Simulation summary

formula	symmetry	system	method	remark	result	experiment
iron distannide	Fmmm, orthorhombic	+2% axial strain in the [001] direction	SevenNet-0 (machine-learned potential)	-	atomic volume 18.7 Å³/atom	unstrained FeSn2 (I4/mcm): volume 18.92 Å³/atom (295 K, diffraction)
manganese aluminum boride MAB phase	-	-	DFT-PBEsol	-	atomic volume 8.8 Å³/atom	volume 9.35 Å³/atom (diffraction)
EuRe₂AlC	Cmcm, orthorhombic	-	PBE+U	-	net spin moment 1.39 Bohr magnetons per atom	-
RbFeAs₃O₉	P6̄c2, hexagonal	-	PBE+U	-	maximum site-projected spin moment 3.760 μB	-
Ni₂AlSb	P4mm, tetragonal	-	MACE-MPA-0 (machine-learned potential)	-	bulk elastic modulus 95 GPa	-
2H-silicon carbide	-	+1.5% biaxial strain in (0001), no Poisson relaxation	GFN1-xTB (tight binding)	-	lowest zone-center optical phonon frequency (negative if imaginary) 231.5 cm⁻¹	-
TaW3Si8	Cmmm	-	PET-OMAD-S (machine-learned potential)	-	bulk elastic modulus 205 GPa	-
InGa₃Se₄	P3m1, trigonal	-	PBE+D3(BJ)	-	lattice constant a 3.832 Å; unit cell dimension c 16.07 Å; calculated density 5.198 g cm⁻³; average nearest-neighbor distance ⟨d_NN⟩ 2.513 Å; distance from gallium to the closest atom in its first coordination shell 2.446 Å; d_max from Ga to its first coordination shell 2.619 Å	-
Al2PBr	Cm	-	PBE+D3(BJ)	-	formation enthalpy -0.38 eV per atom	-
Co₃Ag₃Al₂	Fmmm, orthorhombic	-	MACE-MPA-0 (machine-learned potential)	-	formation enthalpy 0.10 eV per atom	-
strontium titanate	P6₃/mmc, hexagonal	-	CHGNet 0.3.0 (machine-learned potential)	-	atomic volume 12.7 Å³/atom	SrTiO3 (Pm-3m): volume 11.85 Å³/atom (diffraction)
Cd₈S₇Se	P3m1, trigonal	-	DFT (LDA)	-	atomic volume 24.1 Å³/atom	-
WMo₄	I4/m, tetragonal	under biaxial strain of +0.5% in the (100) plane	DFT (LDA)	-	density of electronic states g(E) within roughly 0.2 eV on either side of the Fermi level 0.572 states/eV per atom; E(ε) − E(0) 0.969 meV atom⁻¹; mean in-plane stress (negative in compression) 2.554 GPa	-
GeSiO4	P21/c	-1% uniaxial strain along [100]	rigid-ion Morse (force field)	-	atomic volume 8.8 Å³/atom	-
zircon-type scandium phosphate	I4₁/amd, tetragonal	+1% biaxial strain in (001), no Poisson relaxation	DFT (LDA)	-	E(ε) − E(0) 2.420 meV atom⁻¹; mean in-plane stress (negative in compression) 3.697 GPa	-
10H-zinc sulfide	-	-	DFT-PBEsol	-	orientationally averaged effective hole mass (harmonic average) 0.384 m₀	ZnS (phase not stated): hole mass 0.59 m_e
HfZr₄O₁₀	I4/m, tetragonal	under biaxial strain of +0.5% in the (100) plane	SevenNet-l3i5 (machine-learned potential)	-	E(ε) − E(0) 0.777 meV atom⁻¹; mean in-plane stress (negative in compression) 2.208 GPa	-
Ge3Si3N8	P-6	+3% biaxial strain in the (0001) plane	DFT-PBEsol	-	atomic volume 11.9 Å³/atom	-
RuMnSe₄	Cmmm, orthorhombic	-	DFT (LDA)	-	net spin moment 0.44 Bohr magnetons per atom	-
CdHgTe₂	P3m1, trigonal	+1% axial strain in the [112̄0] direction	PET-OMAD-S (machine-learned potential)	-	atomic volume 34.5 Å³/atom	-
ScInN2	P3m1	-	DFT-HSE06	-	calculated minimum direct band gap 2.351 eV	-
HgPtF₆	R3̄m, rhombohedral	constrained to the PbPtF₆ lattice	DFT-PBEsol	-	average nearest-neighbor distance ⟨d_NN⟩ 2.034 Å; Hg-site bond length averaged over the 12 nearest neighbours 2.713 Å	-
SnPbSSe	R3m, rhombohedral	-	DFT-PBE	-	formation enthalpy -0.48 eV per atom	-
BiTlSe₂	R3̄m, rhombohedral	-	DFT-PBEsol	-	calculated density 8.240 g cm⁻³; average nearest-neighbor distance ⟨d_NN⟩ 3.011 Å; lattice constant a 4.239 Å; unit cell dimension c 22.19 Å; Bi-site bond length averaged over the 6 nearest neighbours 2.950 Å	a = 4.25 Å (X-ray diffraction)
silicon-II	-	+4.5% strain along [110], no Poisson relaxation	MACE-MPA-0 (machine-learned potential)	without LO-TO splitting	top zone-centre optical mode 217 cm⁻¹	unstrained Si (diamond cubic, Fd-3m): highest zone-centre phonon 520 cm⁻¹ (single crystal, micro-Raman)
Sc₂Ni₂SnTe	R3m, rhombohedral	at p = 3 GPa	DFT-PBEsol	-	calculated bandgap 0.20 eV	-
CaAl2	Fd-3m	on the lattice of CaPd2	DFT-PBEsol	-	density of electronic states g(E) within roughly 0.2 eV on either side of the Fermi level 0.448 states/eV per atom	-
BC8 germanium	-	at p = 4 GPa	DFT-PBEsol	-	atomic volume 19.9 Å³/atom	Ge (Fd-3m) at ambient pressure: volume 22.64 Å³/atom (298 K, diffraction)
Sb₂SeTe₂	-	2D slab, +1.5% uniaxial strain along the shortest lattice vector	DFT-r2SCAN	-	E(ε) − E(0) 1.238 meV atom⁻¹; 2D uniaxial stress σ (positive in tension) 0.881 N/m	-
Mn₅Fe₅B₄Si₂	Cm, monoclinic	under biaxial strain of -2% in the (001) plane	DFT-PBEsol	-	net spin moment 0.95 Bohr magnetons per atom	-
O3-sodium titanium disulfide	-	-	PW91	-	density of electronic states g(E) within roughly 0.2 eV on either side of the Fermi level 0.554 states/eV per atom; mean Fermi speed 2.605 10⁵ m/s; spin polarization near the Fermi level 29.53 %; maximum site-projected spin moment 0.505 μB	-
Sc₅Al₂N₇	C2/m, monoclinic	under biaxial strain of -1% in the (001) plane	DFT-PBEsol	-	atomic volume 10.3 Å³/atom	-